Within DFT-LDA, a neutral Ca monovacancy (next to 4 C, 6 Ca and 10 Si) in rhombohedral Ca2Si3C (R32, #155) (supercell of 24 atoms) is found to have a density of states within about 0.4 eV of the Fermi energy of 0.308 states/eV per atom.
The (111) surface of L12 TiZn3 (Pm-3m) (11.1 Å film) was studied in PET-MAD-S 1.6 (machine-learned potential), where its E_surf equals 1.62 J m-2.
monoclinic ReMoS4 (Cm, #8) was studied in PBE+D3(BJ), where its cell volume per atom equals 17.0 A^3/atom.
Within vdW-DF-cx, a sheet of monoclinic Ge2SSe (P21/m, #11) (2-layer) is found to have a calculated minimum direct band gap of 1.080 eV. Experiment gives bulk Ge2SSe (alloy, Pnma) a smallest direct gap of 1.38 eV (polarised absorption and photoreflectance).
monoclinic Ga3TeSe2 (Cm, #8) was studied in PET-MAD-S 1.6+D3(BJ) (machine-learned potential), where its formation energy from the elements equals -0.59 eV per atom.
Sn substituting for Sb in zinc-blende GaSb (F-43m) (1 in 16) was studied in DFT (PBEsol), where its cell parameter a equals 6.110 Å, its avg. dopant–NN distance (4 neighbors) equals 2.604 Å and its lattice volume change on a per-atom basis equals -0.218 %.
a monoclinic Sn2STe(010) slab (Cm, #8) (film thickness 6.4 Å) was studied in HSE06@PBE (remark: doubtful: the step to a band edge, which was taken from another method's bands, may not hold here), where its calculated bandgap energy equals 0.43 eV.
a hexagonal Rb2CO3(10-11) slab (P63/mcm, #193) (film thickness 6.1 Å) was studied in r2SCAN meta-GGA, where its E_surf equals 0.27 J m-2.